- WMo3O12 (Pm), +2.4% biaxial strain in the (001) plane: PBE0@PBE calculated energy band gap 4.11 eV
- cubic TlCl (thallium chloride) (Fm-3m): DFT (PBEsol) calculated energy band gap 2.02 eV; vs observed: TlCl (Pm-3m): band gap = 3.2 eV (single crystal, luminescence excitation spectra)
- trigonal HfSnS4 (P-3m1), ε = +1.6% along [11-20], all other strain components zero: rev-vdW-DF2 calculated energy band gap 0.89 eV
- orthorhombic Ni2PAs (Amm2), ε_biax = -1.5% in the (001) plane, all other strains zero: DFT (PBEsol) calculated energy band gap 0.00 eV
- rhombohedral ZnSnO3 (zinc metastannate) (R3c), +3% isotropic strain within the (0001) plane: HSE06@PBE calculated energy band gap 2.43 eV; vs observed: unstrained ZnSnO3 (R3c): band gap = 3.4 eV
- WHfSi2O8 (Imm2): HSE06@PBE calculated energy band gap 1.47 eV
- trigonal Cr3TaCN3 (P3m1), uniaxial strain ∥ [0001]: +0.8%: DFT (PBEsol) calculated energy band gap 0.00 eV
- ReW2S3Se3, sheet: DFT (PBEsol) calculated energy band gap 0.00 eV
- trigonal SnGe3 (P-3m1), +3% isotropic strain within the (0001) plane: DFT (PBE) calculated energy band gap 0.00 eV
- rhombohedral ZnSiPAs (R3m): DFT (PBE) calculated energy band gap 0.00 eV
- CuAu-ordered AlGaN2: DFT (PBE) calculated energy band gap 2.66 eV
- rhombohedral Hf2Zr3C5 (R-3m), uniaxial strain ∥ [1-100]: -1.5%: DFT (PBEsol) calculated energy band gap 0.00 eV
- orthorhombic ZrSi2O6 (C222): DFT (PBEsol) calculated energy band gap 5.06 eV
- orthorhombic HfZr3O8 (Amm2), uniaxial strain ∥ [010]: +1.5%: DFT-LDA calculated energy band gap 3.92 eV
- tetragonal ZrNbN2 (P4/mmm), +0.5% isotropic strain within the (001) plane: r2SCAN+rVV10 calculated energy band gap 0.00 eV
- cubic gallium phosphide: GW (G0W0 from PBEsol) calculated energy band gap 2.09 eV; vs observed: band gap = 2.25 eV (zincblende, 300 K)